DFT results

formula, space group, case, method, result, expt.
Sn2RbBr5, Fmmm, "K substituting for Rb, site fraction 1/4", r2SCAN, cell parameter a 11.96 Å; b-axis length 11.97 Å; lattice constant c 14.92 Å; ⟨d⟩ from the doped site to its 10 NNs 3.606 Å; relative change in volume per atom -0.948 %, -
B2 MnPd, Pm-3m, "Ir substituting for Pd, 1 in 16", r2SCAN, cell parameter a 3.102 Å; ⟨d⟩ from the doped site to its 8 NNs 2.657 Å; relative change in volume per atom -0.611 %, -
NbPdSi, Pnma, -, r2SCAN, cell parameter a 6.461 Å; b-axis length 3.753 Å; lattice constant c 7.454 Å, "a = 6.43, b = 3.767, c = 7.444 Å (Guinier powder X-ray diffraction, on the paper's own axes)"
Ta2Co6B, Fm-3m, -, r2SCAN, cell parameter a 7.350 Å, -
InPd2Ti, Fm-3m, -, r2SCAN, cell parameter a 6.401 Å; ρ 9.509 g/cm^3; mean nearest-neighbour (NN) spacing 2.772 Å; shortest interatomic distance d_min 2.772 Å, a = 6.365 Å
GaKPo2, I4/mcm, -, r2SCAN, cell parameter a 8.841 Å; lattice constant c 7.189 Å, -
Ni6AgS8, R-3, "Br substituting for S (next to 1 Ag and 3 Ni), 1 in 16", r2SCAN, cell parameter a 9.159 Å; lattice constant c 10.21 Å; ⟨d⟩ from the doped site to its 4 NNs 2.607 Å; relative change in volume per atom 2.868 %, -
HfTa2WC4, R3m, "Zr substituting for Ta (site 3 of 4), 25% Zr", r2SCAN, cell parameter a 3.184 Å; lattice constant c 62.37 Å; ⟨d⟩ from the doped site to its 6 NNs 2.322 Å; relative change in volume per atom 1.929 %, -